First-principles data

Formula, Space group, Case, Functional, Result, experiment
Ti2TaGe2Si4, C222, -, PBEsol, frequency of the lowest Γ-point optical mode (negative values denote imaginary frequencies) 112.9 cm-1; λep 0.241; mean free path le of conduction electrons at 300 K 13.88 nm, -
Rb4MgP2, R-3m, -, r²SCAN, E_form -0.44 eV per atom, -
KN3, R-3m, -, HSE06, volume 20.9 Å3/atom, KN3 (I4/mcm): volume 16.62 Å³/atom (diffraction)
SrCaZnBi2, Cmc21, -, HISS, volume 31.5 Å3/atom, -
BaMg2Sb2O8, R-3, -, r²SCAN+D3(BJ)-ATM, E_form -2.21 eV per atom, -
La4Au2O, I4/mmm, -, MACE-MPA-0 (machine-learned potential), frequency of the lowest Γ-point optical mode (negative values denote imaginary frequencies) 38.42 cm-1, -
Zn5S2SeTe2, R3m, +1% uniaxial strain along [1-100], GW (G₀W₀@PBEsol), computed Eg^dir 1.165 eV, -
RbMgAgTe2, I-4m2, -, LDA, c33 43.58 GPa; c44 9.47 GPa; ν_VRH 0.306; longitudinal acoustic velocity (polycrystalline average) 2.878 km s⁻¹; aggregate shear-wave velocity VS 1.523 km s⁻¹; Debye temperature ΘD from the average sound velocity 164.6 K, -